Calculated properties

Task: estimate the PBE result for a sheet of As2SeTe2.
Answer: computed band gap 0.81 eV

Task: estimate the PBEsol result for YGa3O6 (R3) ((0001) in-plane biaxial strain of -1%).
Answer: computed band gap 2.68 eV

Task: estimate the HSE06@PBE result for K5AuSb2 (R-3m).
Answer: computed band gap 1.35 eV

Experimentally, WS2 (P63/mmc) has a band gap of 1.35 eV (2H).
Task: estimate the LDA result for 2H-tungsten disulfide (P63/mmc).
Answer: computed band gap 0.94 eV

Experimentally, SiO2 (P3221) has a band gap of 9.0 eV (quartz, approximate).
Q: What does HSE06 give for alpha-quartz SiO2 (P3221)?
A: The computed band gap is 7.59 eV.

Q: What does PBE0 give for Ti2Si3C5 (P3m1)?
A: The computed band gap is 2.62 eV.

Q: What does HSEsol give for BaSc2HfO6 (R32)?
A: The computed band gap is 4.17 eV.

Q: What does r2SCAN give for GaB5N3P3 (P3m1)?
A: The computed band gap is 0.00 eV.

Task: estimate the GW (G₀W₀@PBE) result for GaAl2Sb3 (P3m1) (at 1 GPa).
Answer: computed band gap 1.10 eV

Q: What does GLLB-SC give for InAlB2N4 (Pm) (+3% biaxial strain in the (010) plane)?
A: The computed band gap is 1.20 eV.

Q: What does r2SCAN give for FeNbS2Se2 (P-6m2)?
A: The computed band gap is 0.00 eV.

Task: estimate the PBE result for palladium chloride (Pnnm) (at the lattice parameters of CrCl2).
Answer: computed band gap 0.00 eV

When BaTiO3 (Pm-3m) is measured, the band gap is 3.41 eV (thermal gap from high-temperature equilibrium conductivity (above 600 C), conductivity minimum vs PO2).
Q: What does r2SCAN0 give for cubic perovskite BTO?
A: The computed band gap is 4.20 eV.

Experiment gives Al0.8Ga0.2Sb (alloy, F-43m) a band gap of 1.49 eV (300 K, cast ingot, p-type 8.6e17 to 2.8e18 cm-3, optical).
Task: estimate the PBEsol+D3(BJ) result for GaAl4Sb5 (Imm2) (+1% strain applied along the [010] axis).
Answer: computed band gap 0.96 eV

Q: What does LDA give for In7BP6As2 (Pm)?
A: The computed band gap is 0.15 eV.

Task: estimate the MS2 result for AuGeN (P63mc).
Answer: computed band gap 0.00 eV

Q: What does r2SCAN give for Sr3ZrSn2O9 (Cmmm) (remark: doubtful)?
A: The computed band gap is 3.38 eV.

Task: estimate the PBE0@PBE result for LiAgF4 (P21/c) (+4.5% [100] uniaxial strain, lateral dimensions fixed).
Answer: computed band gap 4.56 eV

Q: What does B3LYP give for osmium diselenide (Pnnm)?
A: The computed band gap is 1.39 eV.

In the lab, unstrained Ga0.75In0.25Sb (alloy, F-43m) shows a band gap of 0.5 eV (polycrystal, 300 K, electrical and optical).
Task: estimate the mBJ result for InGa3Sb4 (P-43m) ((111) in-plane biaxial strain of -2.25%).
Answer: computed band gap 0.37 eV

Task: estimate the r2SCAN+rVV10 result for GeBi2Ga2Te7 (P3m1).
Answer: computed band gap 0.00 eV

Task: estimate the PBE result for SnZrN2 (Ima2).
Answer: computed band gap 1.43 eV

Task: estimate the PBE0 result for Sn3PtSe8 (P-3m1).
Answer: computed band gap 1.24 eV

Task: estimate the HSE06+D3(BJ) result for 2H-cuprous aluminate (P63/mmc) ((0001) in-plane biaxial strain of -1.2%).
Answer: computed band gap 3.35 eV

Experimentally, MgSiN2 (wurtzite-type superstructure, orthorhombic, Pna21) has a band gap of 5.6 eV (powder, X-ray absorption and emission spectroscopy).
Task: estimate the HSE06 result for magnesium silicon nitride (P3m1).
Answer: computed band gap 2.87 eV

When CdZnSe2 (alloy, F-43m) is measured, the band gap is 2.1 eV (experimental value quoted from Adachi's 2009 compilation).
Task: estimate the PBEsol result for CdZnSe2 (R3m).
Answer: computed band gap 0.61 eV

Measurements on unstrained SrO (Fm-3m) find a band gap of 5.7 eV.
Q: What does HSE06@PBE give for rock-salt strontium oxide (Fm-3m) (+2% strain applied along the [001] axis)?
A: The computed band gap is 4.97 eV.

Task: estimate the r2SCAN+SOC result for Sn5Ge4Si (R3m).
Answer: computed band gap 0.00 eV

Task: estimate the PBE result for Ti3Ni3GeSi2 (P-62m) (at 12 GPa).
Answer: computed band gap 0.00 eV

Task: estimate the PBEsol result for Ca2AgGa (Amm2).
Answer: computed band gap 0.00 eV

Q: What does LDA give for InGaAsSb (R3m) ((0001) in-plane biaxial strain of -2%)?
A: The computed band gap is 0.00 eV.

Task: estimate the r2SCAN result for HgPb2 (I4/mcm).
Answer: computed band gap 0.00 eV